Calculated properties

* Zr2MoN3 [Cmcm]: DFT (r2SCAN) average volume per atom 11.3 Å3/atom
* Co2Pt8Be7Ga3 [Pmmm], no spin: DFT (r2SCAN) average volume per atom 11.9 Å3/atom
* Fe3GaO6 [Pna21]: DFT (r2SCAN) average volume per atom 10.5 Å3/atom
* BaZnO [Cmcm]: DFT (r2SCAN) average volume per atom 19.2 Å3/atom
* In3AsS6 [P21/m]: r²SCAN+rVV10 average volume per atom 22.1 Å3/atom
* Ag2CrSi [I4/mmm]: DFT (r2SCAN) average volume per atom 16.0 Å3/atom
* Be4Al5V3O16 [Pm]: r²SCAN+U average volume per atom 8.7 Å3/atom
* CrVF7 [Cm]: r²SCAN+U+rVV10 average volume per atom 11.9 Å3/atom
* MgTi2O5 [C2/m], NM calculation: r²SCAN+U average volume per atom 10.8 Å3/atom; vs observed: MgTi2O5 (Cmcm): volume 11.37 Å³/atom (diffraction)
* K2Na2VMo3O12 [P4mm]: DFT (r2SCAN) average volume per atom 11.5 Å3/atom
* CaZn2P2 [P-3m1]: LAK average volume per atom 19.6 Å3/atom; vs observed: volume 19.31 Å³/atom (diffraction)
* Ba3Mo2As4 [Cm]: DFT (r2SCAN) average volume per atom 29.2 Å3/atom
* SrMgFe2 [Immm]: DFT (r2SCAN) average volume per atom 25.7 Å3/atom
* Cu2AgP2 [I4/mmm]: r²SCAN+rVV10 average volume per atom 14.7 Å3/atom
* BaCaSn2Sb4 [I4/mmm]: DFT (r2SCAN) average volume per atom 30.9 Å3/atom
* ScAl2N3 [Pmn21]: DFT (r2SCAN) average volume per atom 10.8 Å3/atom